Experiment gives unstrained GaN (P63mc) a volume of 11.52 Å³/atom (diffraction).
Q: What does GGA-PBE give for wurtzite GaN (space group P63mc) (+1% uniaxial strain along [0001])?
A: The atomic volume is 12.0 Å3/atom.

Task: estimate the HSE result for a two-dimensional structure of nickel(II) oxide (isotropic in-plane strain of -1%) (remark: doubtful: the cells may be in different spin or electronic states, so their differences needn't come from the stated change).
Answer: total magnetic moment per atom 0.00 Bohr magnetons per atom

Task: estimate the rev-vdW-DF2 result for CdGe3Cu2O6 (space group P4mm, no. 99).
Answer: atomic volume 13.7 Å3/atom

Q: What does GGA-PBE give for IrCo (space group R-3m, no. 166) ((0001)-plane biaxial strain: -2.25%, cell clamped out of plane) (remark: not the ground state)?
A: The total magnetic moment per atom is 0.77 Bohr magnetons per atom.

Task: estimate the PET-OMat-S (machine-learned potential) result for AlGaN2 (space group R3m, no. 160).
Answer: incompressibility 180 GPa

Q: What does SevenNet-l3i5 (machine-learned potential) give for Ge2SeTe (space group Cm, no. 8) (+2% equibiaxial strain in (010))?
A: The atomic volume is 26.8 Å3/atom.

Task: estimate the r²SCAN result for BaMgF2Br2 (space group Cm, no. 8).
Answer: mass per unit volume 4.243 g/cc, average nearest-neighbor distance 2.318 Å, unit-cell parameter a 19.51 Å, b lattice parameter 4.052 Å, length of lattice vector c 7.262 Å and cell angle beta (conventional cell) 101.5 deg

Q: What does SCAN give for Co3Ni2Si10 (space group C2/m) (-3% uniaxial strain along [010])?
A: The near-Fermi-level density of states (DOS, window half-width ≈ 0.4 eV) is 0.203 states/eV per atom.

When Li3Sb (Fm-3m) is measured, the volume is 17.64 Å³/atom (diffraction).
Q: What does GGA-PBE give for β-lithium antimonide?
A: The atomic volume is 17.6 Å3/atom.

As measured, unstrained SiO2 (quartz, P3121) has a band gap of 9.0 eV (approximate).
Q: What does HSE06@PBE give for SiO2 (space group Ima2) (-1% uniaxial strain along [100])?
A: The calculated E_gap is 7.43 eV.

Q: What does LDA give for VPtNi (space group Imm2, no. 44) (-1% uniaxial deformation along [100])?
A: The near-Fermi-level density of states (DOS, window half-width ≈ 0.2 eV) is 0.765 states/eV per atom and the mean Fermi speed is 3.791 10⁵ m/s.

Task: estimate the PET-MAD-S 1.6 (machine-learned potential) result for WMoSe6 (space group P4mm, no. 99) (remark: doubtful: it relaxed to a cell whose proportions differ from the given one's by over 8%; without LO-TO splitting).
Answer: highest phonon wavenumber at q = 0 (without LO–TO splitting) 352 cm-1

Q: What does LDA give for NbMoO4 (space group C2/m)?
A: The near-Fermi-level density of states (DOS, window half-width ≈ 0.4 eV) is 0.296 states/eV per atom.

Task: estimate the PET-OMat-S+D3(BJ) (machine-learned potential) result for GaAlPSb (space group Pmm2, no. 25).
Answer: atomic volume 24.3 Å3/atom

Task: estimate the LDA+SOC result for WNi (space group P4/mmm, no. 123) (-1.6% equibiaxial strain in (001)).
Answer: near-Fermi-level density of states (DOS, window half-width ≈ 0.2 eV) 0.967 states/eV per atom and mean Fermi speed 4.059 10⁵ m/s

Task: estimate the LDA result for HfAlTaN3 (space group P3m1, no. 156).
Answer: E_form -1.62 eV atom⁻¹

Task: estimate the PET-MAD-S 1.6 (machine-learned potential) result for InBNSb (space group P3m1, no. 156) (-1.2% equibiaxial strain in (0001)).
Answer: lowest Γ-point phonon frequency excluding acoustic modes (imaginary reported as negative) 74.75 cm-1

Experiment gives BN (hexagonal layered (hBN), P63/mmc) at ambient pressure a size of the birefringence of 0.9 (single crystal, at 250 nm, optically negative, imaging spectroscopic ellipsometry). Experiment gives BN (zincblende, F-43m) at ambient pressure an electronic permittivity of 4.5 and a refractive index of 2.1.
Q: What does GGA-PBEsol give for BN (space group F-43m) (at 4.5 GPa)?
A: The mean electronic dielectric constant ε∞ is 4.621, the zero-frequency electronic refractive index (directional average) is 2.150 and the optical anisotropy Δn (ne − no) is 0.000.

Task: estimate the GGA-PBE result for La5In3 (space group P63/mcm, no. 193).
Answer: mass per unit volume 6.310 g/cc, average nearest-neighbor distance 3.357 Å, unit-cell parameter a 9.647 Å, length of lattice vector c 6.785 Å and average In-site bond length (11 nearest neighbors) 3.555 Å

Q: What does PET-OMat-S (machine-learned potential) give for BaSnHf2O6 (space group P4/mmm, no. 123) (P = 2 GPa)?
A: The atomic volume is 14.3 Å3/atom.

Q: What does rSCAN give for Sc2InAlO6 (space group P-6m2, no. 187) (in the unit cell of Sc2GaAlO6)?
A: The calculated E_gap is 3.51 eV.

Q: What does GGA-PBE give for Ba2OSe (space group P3m1, no. 156)?
A: The mass per unit volume is 4.144 g/cc, the average nearest-neighbor distance is 2.741 Å, the unit-cell parameter a is 4.655 Å, the length of lattice vector c is 7.894 Å and the average Se-site bond length (4 nearest neighbors) is 3.076 Å.

Measurements on Ta5Si3 (I4/mcm) find a volume of 15.76 Å³/atom (diffraction).
Q: What does PET-OMat-S (machine-learned potential) give for tetragonal pentatantalum trisilicide?
A: The atomic volume is 16.0 Å3/atom.

Task: estimate the GGA-PBE result for SnSi4C5 (space group P3m1, no. 156) (-1% uniaxial deformation along [0001]).
Answer: calculated E_gap 1.07 eV

Task: estimate the PET-OMat-S (machine-learned potential) result for TlGaSeTe (space group Fmmm, no. 69) (+2% uniaxial deformation along [100]).
Answer: E_strain 2.358 meV/atom and σ (uniaxial, tension positive) 1.231 GPa

Q: What does GGA-PBEsol give for W7Mo (space group C2/m, no. 12)?
A: The near-Fermi-level density of states (DOS, window half-width ≈ 0.2 eV) is 0.494 states/eV per atom.

Measurements on Mo3Ir (Pm-3n) find a band gap of 0 eV (a metal, no gap).
Q: What does GGA-PBE give for Mo3Ir (space group Pm-3n)?
A: The calculated E_gap is 0.00 eV.

Q: What does SevenNet-0 (machine-learned potential) give for Nb3W3C2N4 (space group Cm, no. 8)?
A: The E_form is -0.41 eV atom⁻¹.

Q: What does GGA-PBE give for ZrTi3Si4 (space group Pm, no. 6)?
A: The near-Fermi-level density of states (DOS, window half-width ≈ 0.2 eV) is 0.311 states/eV per atom.

Q: What does SCAN give for B1 titanium monocarbide?
A: The near-Fermi-level density of states (DOS, window half-width ≈ 0.2 eV) is 0.129 states/eV per atom.

Task: estimate the LDA result for NaLi3H4 (space group Pmmm, no. 47).
Answer: atomic volume 9.0 Å3/atom

Q: What does LAK give for HfSnTe4 (space group Imma, no. 74)?
A: The calculated E_gap is 0.00 eV.